[r2SCAN+rVV10] Sc3Mn2PtGe3 (Amm2), ferromagnetic order: magnetic moment per atom = 0.84 μ_B/atom
[r2SCAN] In3Ga3PAs5 (R3), uniaxially strained by +1% along [0001], zero transverse strain: mean nearest-neighbor separation = 2.500 Å, shortest P–neighbor distance in the first coordination shell = 2.443 Å, longest P–X distance (X = first-shell neighbor) = 2.598 Å
[WC] Ag2GeS3 (Cc): orientationally averaged effective hole mass (harmonic average) = 0.245 m_0
[MACE-MPA-0 (machine-learned potential)] Sc2BiS (R-3m): C44 = 55.44 GPa, Hill-averaged Poisson ratio = 0.293, longitudinal sound speed in the polycrystalline material = 4.461 km/s, transverse acoustic velocity vT in polycrystalline form = 2.415 km/s, Debye temperature (elastic) = 286.7 K
[r2SCAN-L] SrIn2O4 (Ama2): computed minimum direct band gap = 1.483 eV [expt.: SrIn2O4 (tunnel structure, Pnma): band gap = 3.6 eV]
[r2SCAN+D3(BJ)] In7P5Sb2 (R3m) (remark: doubtful: it includes the strain energy of another functional's geometry): E_f = -0.26 eV per atom
[SevenNet-0 (machine-learned potential)] LaNiSnSi (Cmcm), applied [100]–[010] shear of +5.4%: E_strain = 3.155 meV/atom, shear stress τ = 0.914 GPa
[HSE06@PBE] trigonal Se: computed minimum direct band gap = 1.692 eV [expt.: smallest direct gap = 1.95 eV (at an unstated temperature)]
[GFN1-xTB (tight binding)] Si7C5Ge2 (R3m): volume per atom = 14.8 Å^3/atom
[r2SCAN] FeRhCu2 (P4/mmm): density of electronic states g(E) within roughly 0.2 eV on either side of the Fermi level = 0.629 states/eV per atom, average electron speed at the Fermi level = 3.290 10⁵ m/s, spin polarisation near the Fermi level = -56.95 %, G_VRH = 63.50 GPa, Hill-averaged Young's modulus = 171.0 GPa, C11 = 231.1 GPa
[PET-MAD-S 1.6 (machine-learned potential)] ordered In0.875Al0.125P (Amm2): volume per atom = 25.0 Å^3/atom
[revTPSS] L12 Pt3Sn (Pm-3m), uniaxial [111] strain of +1%: density of electronic states g(E) within roughly 0.2 eV on either side of the Fermi level = 0.306 states/eV per atom, average electron speed at the Fermi level = 3.107 10⁵ m/s, E_strain = 1.109 meV/atom, uniaxial stress (+ tensile, − compressive) = 2.267 GPa